Calculated properties

We ran HSE06+D3(BJ) on GaAlSe3 (space group Cmc21) (+1.2% biaxial strain in the (010) plane) and found that its calculated smallest valence-to-conduction band gap at the same k-point is 2.536 eV.
When CuBSeS (space group P-4) is calculated with SCAN+rVV10, the calculated smallest valence-to-conduction band gap at the same k-point is 1.829 eV.
We ran DFT-PBEsol on Zn2HgPbSe4 (space group P3m1) and found that its calculated smallest valence-to-conduction band gap at the same k-point is 0.896 eV.
When CO2-I is calculated with DFT-PBEsol, the calculated smallest valence-to-conduction band gap at the same k-point is 6.812 eV.
When C8O4Se2 (space group Pca21) (on the lattice of C8O4S2) is calculated with r²SCAN+D3(BJ), the calculated smallest valence-to-conduction band gap at the same k-point is 1.410 eV.
When HgAsP (space group R3m) is calculated with hybrid DFT (HSE06) (remark: doubtful), the calculated smallest valence-to-conduction band gap at the same k-point is 1.421 eV.
We ran LAK on InTlK2Sb2 (space group Cm) and found that its calculated smallest valence-to-conduction band gap at the same k-point is 0.647 eV.
We ran DD-RSH-CAM on C5H3I2N (space group Fmm2) (uniaxial [100] strain of +0.75%) and found that its calculated smallest valence-to-conduction band gap at the same k-point is 5.923 eV.
When Ag2CaGeS3Se (space group P21) is calculated with hybrid DFT (HSE06), the calculated smallest valence-to-conduction band gap at the same k-point is 2.354 eV.
When chalcopyrite AlAgSe2 (ε_biax = -1% in the (001) plane) is calculated with hybrid DFT (HSE06), the calculated smallest valence-to-conduction band gap at the same k-point is 2.341 eV, the strain energy is 0.895 meV/atom and the average in-plane normal stress (+ tensile, − compressive) is -0.566 GPa. In the lab, unstrained AlAgSe2 (chalcopyrite, I-42d) shows a band gap of 2.55 eV.
We ran DFT (r2SCAN) on GaInAs2 (space group P3m1) (remark: doubtful: the gap is so narrow that the bands may be crossed or inverted) and found that its calculated smallest valence-to-conduction band gap at the same k-point is 0.045 eV. Measurements on Ga0.5In0.5As (alloy, F-43m) find a band gap of 0.72 eV (polycrystal, 300 K, direct, n = 5e16 to 2.5e18 cm-3, photoconductivity).
When Si3GeC2 (space group Cmc21) is calculated with hybrid DFT (HSE06), the calculated smallest valence-to-conduction band gap at the same k-point is 2.155 eV and the directional harmonic mean hole mass ⟨1/mh*⟩⁻¹ is 0.564 m₀.
When SrRbCl3 (space group P4/mbm) is calculated with hybrid DFT (HSE06), the calculated smallest valence-to-conduction band gap at the same k-point is 6.252 eV.
When InCuBr4 (space group C2/m) (ε_biax = -2.4% in the (100) plane) is calculated with hybrid DFT (HSE06) (remark: doubtful: the differences between the cells may be largely numerical noise or rounding), the calculated smallest valence-to-conduction band gap at the same k-point is 1.066 eV.
We ran rVV10 on C7H3ClN2O2 (space group P-1) (uniaxial [010] strain of -1.6%) and found that its calculated smallest valence-to-conduction band gap at the same k-point is 2.535 eV.
When 8H-SiC (sheared by +3.6% between the [11-20] and [1-100] axes) is calculated with evGW0@r²SCAN, the calculated smallest valence-to-conduction band gap at the same k-point is 3.766 eV and the median energy of optical transitions is 8.640 eV. Experimentally, unstrained SiC (3C, F-43m) has a smallest direct gap of 6.0 eV (298 K).
We ran hybrid DFT (HSE06) on wurtzite ZnTe (space group P63mc) (-2.4% biaxial strain in the (10-10) plane) and found that its calculated smallest valence-to-conduction band gap at the same k-point is 2.170 eV, its directional harmonic mean hole mass ⟨1/mh*⟩⁻¹ is 0.303 m₀, its strain energy is 10.32 meV/atom and its average in-plane normal stress (+ tensile, − compressive) is -2.555 GPa. Experimentally, ZnTe (P63mc) has a band gap of 2.3 eV (nanostructure, micro-photoluminescence of single nanowires at room temperature). Experimentally, unstrained ZnTe (F-43m) has a hole mass of 0.6 m_e (300 K).
When Pb2AlNbO6 (space group Fm-3m) (+2.4% uniaxial strain along [110]) is calculated with DFT-PBEsol, the calculated smallest valence-to-conduction band gap at the same k-point is 2.335 eV.
When SnZnSeTe (space group P3m1) (in the CdSnSeTe lattice) is calculated with hybrid DFT (HSE06), the calculated smallest valence-to-conduction band gap at the same k-point is 0.438 eV.
We ran DFT-PBEsol on Mg2HfZrN4 (space group P2/m) (+2% biaxial strain in the (001) plane, other dimensions held) and found that its calculated smallest valence-to-conduction band gap at the same k-point is 1.049 eV.
When Al5In3As3Sb5 (space group R3m) (in the Ga3Al5As3Sb5 lattice) is calculated with hybrid DFT (HSE06), the calculated smallest valence-to-conduction band gap at the same k-point is 0.587 eV.
We ran evGW0@r²SCAN on cubic HfPbO3 and found that its calculated smallest valence-to-conduction band gap at the same k-point is 3.216 eV and its median energy of optical transitions is 6.950 eV. Experiment gives HfPbO3 (perovskite, Pbam) a band gap of 3.4 eV (optical measurement).
We ran GLLB-SC on Li4Rb3KTe4 (space group I4mm) (ε_biax = -1.5% in the (001) plane) and found that its calculated smallest valence-to-conduction band gap at the same k-point is 4.736 eV.
We ran HSE03 on Pb3WO6 (space group Fm-3m) (at 6 GPa) and found that its calculated smallest valence-to-conduction band gap at the same k-point is 0.750 eV.
When MgCd5Se4Te2 (space group P3m1) (uniaxial [11-20] strain of +1.6%) is calculated with hybrid DFT (HSE06), the calculated smallest valence-to-conduction band gap at the same k-point is 1.026 eV, the strain energy is 0.967 meV/atom and the uniaxial stress σ (positive in tension) is 0.685 GPa.
We ran DFT (LDA) on Zn2MgSe2Te (space group P3m1) and found that its calculated smallest valence-to-conduction band gap at the same k-point is 0.239 eV.
When LaAlTiO5 (space group C2/c) (-3% biaxial strain in the (001) plane) is calculated with DFT (r2SCAN), the calculated smallest valence-to-conduction band gap at the same k-point is 3.872 eV.
When SnCd5S5Se (space group Cm) is calculated with HSE06@PBE, the calculated smallest valence-to-conduction band gap at the same k-point is 2.459 eV.
When Au3AsS4 (space group Pmn21) is calculated with PBEsol+D3(BJ), the calculated smallest valence-to-conduction band gap at the same k-point is 0.221 eV.
We ran vdW-DF2 on C4H12Cl6O4Ta2 (space group P-1) and found that its calculated smallest valence-to-conduction band gap at the same k-point is 3.133 eV.
We ran AM05 on Pb2HfCaO6 (space group P4mm) (in the BaHfPb2O6 lattice) and found that its calculated smallest valence-to-conduction band gap at the same k-point is 1.413 eV.
We ran hybrid DFT (HSE06) on MgZrF6 (space group P4/mmm) and found that its calculated smallest valence-to-conduction band gap at the same k-point is 2.296 eV.